Crystal  Symmetry  measured  Theory  Remark  Theoretical bandgap energy [eV]
SrAl2Sb2O7  R32  -  DFT-HSE06  -  4.32
V2As4O15  No. 4  -  DFT-r2SCAN  -  2.38
Sm2Si2O7 (samarium disilicate)  No. 227  -  DFT-HSE06  4f levels left out  6.47
Ca4Ta6O19  No. 197  -  DFT-HSE06  -  4.33
RbLaI4  No. 15  -  DFT-HSE06  -  3.99
Mg2C  Fm-3m  -  DD-RSH-CAM  -  1.55
CaAg8Zn15Ga8S32  No. 82  -  r2SCANh  -  2.71
ZnGa10O16  No. 160  -  DFT-r2SCAN  -  2.80
RbBiCl4  P2/c  -  DFT-HSE06  -  4.66
Cu2InAlSe4  No. 82  -  HSEsol  -  1.50
Cu8Hg3Ge4RuTe8S8  Imm2  -  DFT-HSE06  -  0.13
InSbTe3  No. 11  -  r2SCANh  -  0.19
RbBeBr3  No. 12  -  DFT-HSE06  -  5.98
Sr2Sc2O5  C2/m  -  r2SCAN+rVV10  -  3.99
Ti3V2Ge3  No. 193  -  DFT-r2SCAN  -  0.00
InSbBr6  No. 5  -  DFT-HSE06  -  2.95
ZrRhSi2  No. 62  -  DFT-r2SCAN  -  0.00
PbSi7  No. 215  -  DFT-PBEsol  -  0.00
ferroelectric perovskite cadmium titanate  No. 33  CdTiO3 (Pnma): band gap = 2.8 eV (powder, diffuse reflectance)  DFT-HSE06  -  3.99
olivine Er2ZnS4  -  -  DFT-HSE06  4f levels left out  3.35
zinc-blende beryllium telluride  -  band gap = 2.8 eV  evGW0  -  3.33
Cs2ZrO3 (cesium zirconate)  No. 63  -  DFT-r2SCAN  -  4.44
CsLaCdTe3  No. 63  -  an optimally tuned hybrid with spin-orbit coupling  -  2.68
CdGa2Se2S2  C2  CdGa2Se2S2 (phase not stated): band gap = 2.67 eV (300 K, direct, absorption)  DFT-HSE06  -  2.74